vdW-DF3-opt2 predicts that LaTe3 (lanthanum tritelluride) (Cmcm, #63) has a volumetric mass density of 6.79 g/cm3, a formation energy with respect to competing phases of -7 meV per atom and an electronic DOS g(EF) of 0.26 per eV per atom. In experiments on it, the density is 6.88 g/cm³ (orthorhombic (pseudotetragonal)).
r2SCAN meta-GGA gives LaScPt (I4/mmm, #139) a volumetric mass density of 8.48 g/cm3, a formation energy with respect to competing phases of 30 meV per atom, a crystal binding energy relative to isolated atoms of 5.50 eV/atom and an electronic DOS g(EF) of 0.77 per eV per atom.
HSE06+D3 predicts that HfBrCl (P-3m1) has a total magnetic moment per atom of 0.0 μB per atom.
r2SCAN meta-GGA gives Li4ZnBeO4 (I-42m, #121) a computed band gap Eg of 4.7 eV.
VASP (LAK) gives AlGaAs2 on −1%-strained GaInAs2 (cation first) (remark: positive if it keeps its carrier in the second material) a ΔEv of 0.264 eV and a CB offset of 0.458 eV.
r2SCAN meta-GGA predicts that TiFeCo (Imma) has a cell volume per atom of 13 Å3/atom.
HSE06 hybrid DFT gives NaCl-type silver iodide a computed Eg (direct) of 3.55 eV. Experiment gives AgI (P63mc) a band gap of 2.8 eV.
r2SCAN meta-GGA predicts that a (10-10)-oriented SrRh surface (P6_3/mmc, #194) has an E_surf of 0.7 J/m2.
r2SCAN hyperfine tensors in a cluster-correlation expansion (single nuclei) predicts that the neutral OV center with Ge at the side site in 3C-SiC with 6.4% ¹³C and 0.5% ²⁹Si under (−1, −1, 0)% strain has a T2,Ramsey of 0.477 µs.
r2SCAN meta-GGA predicts that δ-uranium(VI) oxide has a total magnetic moment per atom of 0.0 μB per atom.
r2SCAN+U gives PbV2O6 (lead metavanadate) (C2/m, #12) a cell volume per atom of 13 Å3/atom.
DD-r2SCANH with spin-orbit coupling predicts that LiYTiO4 (Pnma, #62) has a computed band gap Eg of 7.4 eV.
r2SCAN meta-GGA gives EuRu2Ga2B (P4/mmm, #123) a volumetric mass density of 8.63 g/cm3, a formation energy with respect to competing phases of -108 meV per atom, a crystal binding energy relative to isolated atoms of 5.03 eV/atom and an electronic DOS g(EF) of 0.49 per eV per atom.
r2SCAN meta-GGA gives a (310)-oriented Y3PbB surface (Pm-3m, #221) an E_surf of 1.3 J/m2.
Our DFT code (r2SCAN) gives InP, doped with 10^16.5 cm⁻³ Be, grown at 1000 °C with anion share 0.93 a log10 of the p-type carrier density in 1/cm³ of 16.48, an acceptor transition level relative to the VBM of 0.0331 eV, a log10 of the compensating charge density in cm⁻³ of 15.11 and a supersaturation (μ − μ_sat) of -0.427 eV.
r2SCAN meta-GGA predicts that L21 Ru2FeSn has a minimum swap energy ΔE_swap over pairs of unlike atoms of 1.09 eV.